DFT results

Calculations on ScInN2 (P4/mmm) with GGA-PBE yield a stiffness matrix element C33 of 276.0 GPa and a stiffness matrix element C44 of 125.7 GPa.

With PET-OMat-S (machine-learned potential), we obtain for Al2InAs3 (P3m1) a bulk modulus K of 59 GPa.

With rigid-ion Morse (force field), we obtain for CaSr2O3 (P-3m1) (+1.2% equibiaxial strain in (0001)) a lowest optical-branch frequency at the BZ center (negative for an imaginary mode) of 109.1 cm⁻¹.

Calculations on MoHfCN (R3m) (at the lattice parameters of TiMoCN) with optB88-vdW yield a calculated electronic band gap of 0.00 eV.

With MEAM (force field), we obtain for Mn3Co4 (R-3m) (-3% biaxial strain in the (0001) plane, other dimensions held) a strain-induced change in total energy of 28.76 meV per atom and a ⟨σ∥⟩ (tension positive) of -14.54 GPa.

With HSE06@PBE, we obtain for Al5In2PAs6 (Cm) (shear strain of +5.4% between the [100] and [010] directions) a calculated lowest direct band-gap energy E_dir of 1.825 eV.

Calculations on Bi3Se4 (R-3m) with r²SCAN+rVV10 yield a density of states within about 0.2 eV of the Fermi energy of 0.373 states/eV per atom.

With GGA-PBE, we obtain for AlCdCaSi2 (P3m1) a crystal density of 3.455 g/cm3, a mean distance to the closest neighbouring atom of 2.686 angstrom, a cell parameter a of 4.259 angstrom, a cell length c of 7.211 angstrom and a ⟨d⟩ from the Ca site to its 6 NNs of 3.073 angstrom.

With GGA-PBE, we obtain for copper gallium oxide (Cmmm) (relaxed from Cmmm structure 1) a maximum site-projected spin moment of 0.039 μB.

Calculations on Mo2Se3Te (P3m1) (+1% equibiaxial strain in (0001)) with GW (G0W0@PBE) yield a calculated lowest direct band-gap energy E_dir of 1.374 eV. Measurements on Mo2Se3Te (alloy, P63/mmc) find an optical gap of 1.42 eV (1 layer, photoluminescence peak).

Calculations on Cs2AgInBr3Cl3 (Cmmm) with GGA-PBEsol yield an E_f of -1.33 eV/atom.

Calculations on Al3NPAs (P3m1) (-1% equibiaxial strain in (0001)) with GGA-PBE yield a cell volume per atom of 17.7 A^3/atom.

Calculations on HgPbSe2 (R-3m) (P = 6 GPa) with GGA-PBE yield a volumetric strain of -9.037 %.

With LDA, we obtain for Hg3Pb2Se5 (I-4m2) (remark: doubtful) a hole conductivity effective mass (directional harmonic mean) of 0.522 mₑ.

With r²SCAN+rVV10, we obtain for ScAuI4 (C2/m) a calculated lowest direct band-gap energy E_dir of 0.565 eV.

Calculations on AlBN2 (P3m1) ((0001) biaxial strain, ε∥ = -3.6%, ε⊥ = 0) with HSE (remark: doubtful: it includes the strain energy of another functional's geometry) yield a strain-induced change in total energy of 20.15 meV per atom.

With WC, we obtain for Pt4Fe3Mn (I4/mmm) (remark: not the ground state; doubtful: it includes the strain energy of another functional's geometry) an E_f of -0.22 eV/atom.

With AM05, we obtain for platinum (P = 15 GPa) a density of states within about 0.2 eV of the Fermi energy of 1.649 states/eV per atom and an avg. Fermi velocity vF of 4.660 10⁵ m/s.

Calculations on Zn3CdO4 (Cm) (+2.4% equibiaxial strain in (001)) with PBEsol+D3 yield a cell volume per atom of 12.8 A^3/atom.

Calculations on Ni4CoSi10 (R-3m) (-2.25% [0001] uniaxial strain, lateral dimensions fixed) with GGA-PBEsol yield a density of states within about 0.4 eV of the Fermi energy of 0.222 states/eV per atom, a strain-induced change in total energy of 6.528 meV per atom and a uniaxial normal stress (compression negative) of -7.428 GPa.

Calculations on ScGaO3 (Cm) with LDA yield a calculated electronic band gap of 2.91 eV.

Calculations on BiMgKH6 (P3m1) with SevenNet-0 (machine-learned potential) (remark: doubtful: it relaxed to a cell whose proportions differ from the given one's by over 8%) yield an E_f of 0.09 eV/atom.

Calculations on GaYInScN4 (P2/m) (under uniaxial strain of +0.8% in the [100] direction) with GGA-PBEsol yield a cell parameter a of 5.690 angstrom, a cell parameter along the b axis of 3.201 angstrom, a cell length c of 5.668 angstrom, a crystal density of 6.415 g/cm3, a mean distance to the closest neighbouring atom of 2.210 angstrom and a minimum distance from In to its nearest neighbors of 2.240 angstrom.

With r²SCAN, we obtain for a two-dimensional (2D) nanosheet of sodium tetraiodoaluminate an E_vac − E_CBM of 3.97 eV.

Calculations on TiVSi2 (Pmmm) with SCAN yield a cell volume per atom of 13.7 A^3/atom.

Calculations on ZrCs2F4I2 (P4/mmm) with RPBE yield a density of states at the Fermi level of 0.519 states/eV per atom.

With GGA-PBEsol, we obtain for CdZnS2 (P-4m2) (+0.75% biaxial strain in the (001) plane) an ε(0) of 9.6.

With GGA-PBE, we obtain for TiHfSn2O6 (Fm-3m) a me* of 0.25 mₑ.

Calculations on Co2Li9Ca (P6/mmm) with PET-OMat-S (machine-learned potential) (remark: without LO-TO splitting) yield a top zone-centre optical mode of 392 cm⁻¹.

Calculations on FeMn2Te3 (R-3c) (+3% equibiaxial strain in (0001)) with GGA-PBEsol yield a cell volume per atom of 20.0 A^3/atom.

With GGA-PBE, we obtain for SnTiPb2O6 (Pmm2) (-0.75% equibiaxial strain in (100)) a me* of 0.60 mₑ.

With MACE-MPA-0 (machine-learned potential), we obtain for HfRu2CaO6 (R32) a cell volume per atom of 11.2 A^3/atom.